## CsHgBiF6 (P312)
r2SCAN results
a-axis length: 6.269 Å
crystal density: 5.217 g cm⁻³
average nearest-neighbor distance: 2.360 Å

## SrMgPt2Sn (I-4m2, No. 119)
PBEsol results
elastic tensor component C33: 148.9 GPa
elastic tensor component C44: 28.68 GPa
orientationally averaged unscreened plasma frequency: 5.072 eV
in-plane Drude plasma frequency: 5.288 eV
intraband plasma energy for polarisation parallel to the c axis: 4.610 eV
orientationally averaged ρλ figure of merit: 13.84 10⁻¹⁶ Ω m²

## TaW3Mo4 (Pmmm)
HSE06 results
elastic Debye temperature θ_D: 422.4 K

## MgNbNi2 (P4/mmm, No. 123)
HSE06 results
isotropic shear modulus μ (Hill approximation): 59.76 GPa
Young's modulus (Voigt–Reuss–Hill average): 156.3 GPa
elastic tensor component C11: 198.0 GPa
elastic tensor component C12: 108.1 GPa
elastic tensor component C13: 101.4 GPa
elastic tensor component C33: 200.1 GPa

## CaMg3Te4 (Pm-3m, No. 221)
PET-OMAD-S (machine-learned potential) results
E_f: -1.0 eV per atom

## GaSiSb (P-3m1, No. 164)
PBEsol results
E_f: 0.0 eV per atom

## NiCuTe (F-43m, No. 216), -3% biaxial strain parallel to (001)
HISS+SOC results
computed E_gap: 0.0 eV

## Fr2PI4Br (I4mm, No. 107)
PBE0 results
volume: 50 Å^3/atom

## fluorite-type nickel disilicide, +2.4% biaxial strain parallel to (111)
HSE06 results
remark: without LO-TO splitting
maximum zone-center phonon frequency (no LO-TO splitting): 336 1/cm

## Ba2AgP (R-3m)
vdW-DF3-opt1 results
volume: 37 Å^3/atom

## CsPN2 (Fd-3m, No. 227)
PBEsol results
Poisson's ratio (Voigt–Reuss–Hill average): 0.205
longitudinal sound velocity v_l (polycrystalline): 7.691 km/s
speed of sound (shear waves, polycrystal): 4.683 km/s
elastic Debye temperature θ_D: 643.7 K

## Ru5IrNi3 (P31m, No. 157)
PET-OMat-S (machine-learned potential) results
volume: 13 Å^3/atom

## MnRu4Ga3 (R-3m, No. 166)
HSE06 results
remark: not the ground state
net magnetization: 0.3 Bohr magnetons per atom

## yttrium(III) selenide (C2/m, No. 12)
PBEsol results
static relative permittivity: 18

## RbNaS (P4/nmm)
HSE06 results
computed E_gap: 3.4 eV

## Ca4Ta2O9 (P63/m, No. 176)
PBEsol results
lowest q = 0 optical phonon frequency ν_opt (minus sign if imaginary): -81.38 1/cm

## Cu2Al2SeTe3 (C2, No. 5)
r2SCAN results
effective mass of electrons: 0.17 m0

## In4AsSb3 (Pmm2), -2% biaxial strain in the (001) plane
r2SCAN results
strain energy E_s: 5.729 meV/atom
average in-plane normal stress (+ tensile, − compressive): -1.398 GPa

## NaIrSe2 (R3m, No. 160)
PBEsol0 results
computed minimum direct energy gap: 2.335 eV

## corundum-type titanium(III) oxide (R-3c, No. 167)
PBEsol results
volume: 10 Å^3/atom
expt.: volume 10.53 Å³/atom (diffraction)

## A15 Cr3Pt
HSEsol results
computed E_gap: 0.0 eV

## Si3Ge3N8 (R-3m, No. 166)
HISS+SOC results
volume: 9 Å^3/atom

## akimotoite (MgSiO3) (R-3)
mBJ results
computed minimum direct energy gap: 8.242 eV
expt.: MgSiO3 (enstatite, Pbca): band gap 8.8 eV (300 K, normal-incidence specular reflectance)

## GeSb2Te4 (R3m), +3% uniaxial strain along [11-20]
r²SCAN+rVV10 results
lowest q = 0 optical phonon frequency ν_opt (minus sign if imaginary): 33.64 1/cm

## LaTiPt2Zn (I-4m2, No. 119)
PBEsol results
E_f: -0.8 eV per atom

## Ti4Pt4PbSi3 (I-42m)
r²SCAN50 results
computed minimum direct energy gap: 3.370 eV

## TlZnInI2Br4 (C2, No. 5)
PET-OMAD-S+D3(BJ) (machine-learned potential) results
bulk modulus K: 23 GPa

## ZnHg3S2Se2 (C2)
PBEsol results
bulk modulus K: 59 GPa

## ScGaAlN3 (Imm2, No. 44), under an applied pressure of 2.5 GPa
PBEsol results
lowest q = 0 optical phonon frequency ν_opt (minus sign if imaginary): 167.4 1/cm
orientation-averaged phonon thermal conductivity at room temperature: 9.442 W/m·K
isotopically pure lattice thermal conductivity κ_pure at room temperature, averaged over x, y and z: 9.464 W/m·K

## CsCl-type CoFe, -1% biaxial strain parallel to (111)
PBEsol results
computed E_gap: 0.0 eV
expt.: unstrained CoFe (phase not stated): band gap 0 eV (metallic, no gap)

## half-Heusler TaIrGe
DD-PBE0 results
computed minimum direct energy gap: 1.978 eV

## Ni6AlSi (P4/mmm, No. 123)
HSE06 results
remark: doubtful
E_f: -0.5 eV per atom